r²SCAN gives InLi2Rh (#216) a crystal density of 6.258 g/cm3, an average nearest-neighbor distance ⟨dNN⟩ of 2.713 Å, a lattice parameter a of 6.264 Å and a mean distance between the rhodium site and the 8 closest atoms of 2.713 Å.
HISS predicts that ordered Hg0.4Cd0.6S0.8Se0.2 (#160) (+3% (0001) biaxial strain) has a theoretical VBM–CBM gap of 1.16 eV.
BEEF-vdW predicts that Nb3S8Zr (#164) has a lowest ω_opt(Γ) (< 0 if imaginary) of 91.40 cm-1.
r²SCAN gives Bi2CaHfO6 (#146) (-3.6% (0001) biaxial strain) (remark: doubtful: two programs disagree under PBEsol) an E_strained − E_unstrained of 27.84 meV atom⁻¹.
PBEsol gives N4NbRuTi2 (#156) (with the lattice vectors of NbMo2RuN4) an average nearest-neighbor distance ⟨dNN⟩ of 2.150 Å and a mean distance between the titanium site and the 6 closest atoms of 2.155 Å.
r²SCAN predicts that AuInS2 (#166) has a cell volume per atom of 23.8 Å³ per atom.
TM gives ZrVAs2 (P63mc) (on the lattice of ZrTiAs2) a net spin moment of 0.39 Bohr magnetons per atom.
PBEsol predicts that PtPdAgIn (Pmmm) has a N(E) within ~0.2 eV of EF of 0.213 states/eV per atom, a Fermi velocity averaged over the Fermi surface of 6.207 10⁵ m/s, a VRH shear modulus G of 62.24 GPa, a Young's modulus (Voigt–Reuss–Hill average) of 166.2 GPa, a direction-averaged Drude plasma frequency of 4.382 eV and a (ρλ)_avg over directions of 21.74 10⁻¹⁶ Ω m².
LDA predicts that TaTe4 (tantalum tetratelluride) (#124) (shear strain of +3.38% between the [110] and [001] directions) has an E_strained − E_unstrained of 0.979 meV atom⁻¹ and a shear stress σs of 0.353 GPa.
HSE06 gives CHf4N3 (#65) a cell volume per atom of 11.8 Å³ per atom.
CHGNet 0.3.0 (machine-learned potential) gives Ba2SrLa3Ca6 (I4mm) (remark: without LO-TO splitting) a top zone-centre optical mode of 118 cm-1.
GW (G₀W₀@r²SCAN) predicts that ordered Zn0.5Hg0.5SnO3 (#146) has a theoretical VBM–CBM gap of 1.97 eV.
evGW0@r²SCAN predicts that ordered Cd0.25Zn0.75Se0.75Te0.25 (#160) has a theoretical Eg^dir of 1.830 eV.
Measurements on Ag3In (Pm-3m) find a volume of 17.79 Å³/atom (diffraction). PBEsol gives Ag3In (#47) a cell volume per atom of 17.9 Å³ per atom.
PBEsol gives PtZr (#51) (with the lattice vectors of TiPt) (remark: without LO-TO splitting) a top zone-centre optical mode of 269 cm-1.
r²SCAN predicts that CuNiTi4 (#123) has an ab-plane electron-phonon resistivity at 300 K of 26.02 μΩ-cm, a c-axis electron-phonon resistivity at 300 K of 61.03 μΩ-cm, an EPC constant λ of 0.393 and an average distance an electron travels between collisions at 300 K of 5.702 nm.